Simulation summary

At the vdW-DF2 level, the (100) face of MnP-type cobalt monophosphide (d_slab = 12.5 Å) shows a γ_surf of 1.52 J m⁻².
According to rev-vdW-DF2, a sheet of ZrSn2S6 (C2/m) (1 layer) has an energy of cleavage of 0.29 J m⁻².
According to GGA-PBE, Ga replacing Al (site 3 of 4) in orthorhombic TiTaAl4 (Amm2, orthorhombic) (1 out of 24) has an a of 4.001 angstrom, a unit-cell parameter b of 3.925 angstrom, a lattice parameter c of 12.27 angstrom, an average distance from the dopant site to its 12 nearest neighbors of 2.855 angstrom and a volumetric strain based on volume per atom of -0.062 %.
At the r²SCAN level, the (11-20) face of rhombohedral AlBN2 (R3m, rhombohedral) (d_slab = 5.7 Å) shows a VBM depth below vacuum of 5.50 eV.
According to GGA-PBEsol, hexagonal HfZrNi2Al2 (P-62m, hexagonal) has an a of 6.823 angstrom and a lattice parameter c of 6.876 angstrom.
At the PET-OMAD-S (machine-learned potential) level, tetragonal InBi (indium bismuthide) (P4/nmm, tetragonal) shows a volume of 29.0 Å^3/atom. Experiment gives it a volume of 29.88 Å³/atom (diffraction).
At the GGA-PBEsol level, orthorhombic Al2GaN3 (Cmc2_1, orthorhombic) shows a density of 4.261 g/cc, an average nearest-neighbor distance of 1.899 angstrom, an a of 9.403 angstrom, a unit-cell parameter b of 5.427 angstrom, a lattice parameter c of 5.062 angstrom and a mean Al–neighbor distance (4 nearest neighbors) of 1.893 angstrom.
According to LDA, the (010) face of orthorhombic K4HfCS6 (Imm2, orthorhombic) (d_slab = 11.3 Å) has an electron affinity χ of 3.08 eV.
According to rVV10, a sheet of Hf2ZrS2Se4 (Cm) (2 layers) has an energy of cleavage of 0.39 J m⁻².
At the GGA-PBEsol level, a 2D sheet of FeSe (iron selenide) (remark: doubtful) shows a mean density of states in a window of roughly ±0.4 eV centred on E_F of 0.754 states/eV per atom.
At the GGA-PBE level, Se substituting for S in vysotskite (PdS) (P42/m) (1 in 16) (remark: doubtful: it includes the strain energy of another functional's geometry) shows an energy of substitution of 0.26 eV.
At the GGA-PBEsol level, the (10-10) surface of wurtzite CdSe (P63mc) (7.6 Å film) shows an electron affinity χ of 4.46 eV. Experimentally, CdSe (wurtzite, P63mc) has an electron affinity of 4.95 eV (300 K).